| Compound | Space group | Case | Theory | Cell volume per atom [Å³ per atom] | experimental value |
|---|---|---|---|---|---|
| BTON | P31 | - | r²SCAN | 14 | - |
| PbBi4Te7 | P-3m1 | - | rev-vdW-DF2 | 35 | - |
| stibioclaudetite (SbAsO3) | - | - | r2SCAN+rVV10 | 16 | volume 16.33 Å³/atom (diffraction) |
| MgCd2As2 | P-3m1 | - | r²SCAN | 22 | - |
| NaCaBiSeS2 | Imm2 | - | r2SCAN+rVV10 | 24 | - |
| strontium disilicide | P-3m1 | NSP calculation | r²SCAN | 23 | SrSi2 (P4332): volume 23.26 Å³/atom (diffraction) |
| Sr3Pb5TeBr14 | Imm2 | - | HSE06+D3 | 30 | - |
| MnCl3 | Cc | - | r2SCAN+rVV10 | 22 | - |